DFT results

Task: estimate the DFT (r2SCAN) result for In5 O12 Y3 [#230].
Answer: electronic dielectric permittivity εel (r2SCAN meta-GGA) 4.18

Q: What does DFT (r2SCAN) give for Be1 Mg1 P4 Si2 [#82]?
A: The electronic dielectric permittivity εel (r2SCAN meta-GGA) is 8.33.

Q: What does DFT (r2SCAN) give for Ca2BN2Cl [Pnma]?
A: The electronic dielectric permittivity εel (r2SCAN meta-GGA) is 3.50.

Task: estimate the DFT (r2SCAN) result for Lu4 O12 Zr3 [#2].
Answer: electronic dielectric permittivity εel (r2SCAN meta-GGA) 4.29

Task: estimate the DFT (r2SCAN) result for In4 Se8 Sn1 [#160].
Answer: electronic dielectric permittivity εel (r2SCAN meta-GGA) 8.85

Task: estimate the DFT (r2SCAN) result for Cu2 Se2 Si1 Te2 Zn1 [#5].
Answer: electronic dielectric permittivity εel (r2SCAN meta-GGA) 9.72

Q: What does DFT (r2SCAN) give for Al3 As4 In1 [#215]?
A: The electronic dielectric permittivity εel (r2SCAN meta-GGA) is 8.98.

Task: estimate the DFT (r2SCAN) result for ZnAlAsSe [Pmm2].
Answer: electronic dielectric permittivity εel (r2SCAN meta-GGA) 7.43

Task: estimate the DFT (r2SCAN) result for zincblende MgSe.
Answer: electronic dielectric permittivity εel (r2SCAN meta-GGA) 4.24
As measured, MgSe (rock-salt, Fm-3m) has an electronic permittivity of 5.95.

Task: estimate the DFT (r2SCAN) result for Al2 S2 Te1 [#9].
Answer: electronic dielectric permittivity εel (r2SCAN meta-GGA) 5.64

Q: What does DFT (r2SCAN) give for P4 S6 [#11]?
A: The electronic dielectric permittivity εel (r2SCAN meta-GGA) is 5.02.

Task: estimate the DFT (r2SCAN) result for P2 Sr1 Zn2 [#164].
Answer: electronic dielectric permittivity εel (r2SCAN meta-GGA) 9.52

Q: What does DFT (r2SCAN) give for In2O(PO4) [P-1]?
A: The electronic dielectric permittivity εel (r2SCAN meta-GGA) is 3.96.

Q: What does DFT (r2SCAN) give for CaGa2O4 [C2]?
A: The electronic dielectric permittivity εel (r2SCAN meta-GGA) is 3.23.

Task: estimate the DFT (r2SCAN) result for ZB GaAs.
Answer: electronic dielectric permittivity εel (r2SCAN meta-GGA) 11.64
In experiments on it, the electronic permittivity is 10.6 (zincblende, 300 K).

Q: What does DFT (r2SCAN) give for P [#12]?
A: The electronic dielectric permittivity εel (r2SCAN meta-GGA) is 4.64.

Q: What does DFT (r2SCAN) give for zinc-blende AlAs?
A: The electronic dielectric permittivity εel (r2SCAN meta-GGA) is 8.18.
In the lab, it shows an electronic permittivity of 8.16 (zincblende).

Q: What does DFT (r2SCAN) give for Na1 O3 Pb1 Rb1 [#15]?
A: The electronic dielectric permittivity εel (r2SCAN meta-GGA) is 3.57.

Q: What does DFT (r2SCAN) give for K2HfSi3O9 [P63/m]?
A: The electronic dielectric permittivity εel (r2SCAN meta-GGA) is 2.67.

Task: estimate the DFT (r2SCAN) result for chalcopyrite ZnSiAs2 [#122].
Answer: electronic dielectric permittivity εel (r2SCAN meta-GGA) 10.98
As measured, ZnSiAs2 (I-42d) has an electronic permittivity of 10.475 (along c).

Task: estimate the DFT (r2SCAN) result for Sc2TiO5 [Cmc21].
Answer: electronic dielectric permittivity εel (r2SCAN meta-GGA) 4.40

Q: What does DFT (r2SCAN) give for Cd1 Cu1 Ga1 S3 [#8]?
A: The electronic dielectric permittivity εel (r2SCAN meta-GGA) is 7.17.

Q: What does DFT (r2SCAN) give for LiCd2InTe4 [I-42m]?
A: The electronic dielectric permittivity εel (r2SCAN meta-GGA) is 6.91.

Q: What does DFT (r2SCAN) give for Al4 Ba1 Se7 [#7]?
A: The electronic dielectric permittivity εel (r2SCAN meta-GGA) is 5.15.

Task: estimate the DFT (r2SCAN) result for Ge1 Li2 Mg1 O4 [#7].
Answer: electronic dielectric permittivity εel (r2SCAN meta-GGA) 2.79

Q: What does DFT (r2SCAN) give for Al1 O4 P1 [#4]?
A: The electronic dielectric permittivity εel (r2SCAN meta-GGA) is 2.09.
When Al1 O4 P1 (P3221) is measured, the electronic permittivity is 2.35 (along c, optical value quoted from Weber's handbook).

Task: estimate the DFT (r2SCAN) result for F5 In1 Sr1 [#15].
Answer: electronic dielectric permittivity εel (r2SCAN meta-GGA) 2.46

Q: What does DFT (r2SCAN) give for Cu4 P3 Se4 [#2]?
A: The electronic dielectric permittivity εel (r2SCAN meta-GGA) is 9.76.

Q: What does DFT (r2SCAN) give for C2 Cd3 F5 La1 N4 [#8]?
A: The electronic dielectric permittivity εel (r2SCAN meta-GGA) is 3.51.

Q: What does DFT (r2SCAN) give for Ag3 P1 Se4 [#31]?
A: The electronic dielectric permittivity εel (r2SCAN meta-GGA) is 8.19.

Task: estimate the DFT (r2SCAN) result for O3 Si1 Sr1 [#2].
Answer: electronic dielectric permittivity εel (r2SCAN meta-GGA) 2.73

Task: estimate the DFT (r2SCAN) result for C1 Mg1 N2 [#166].
Answer: electronic dielectric permittivity εel (r2SCAN meta-GGA) 3.21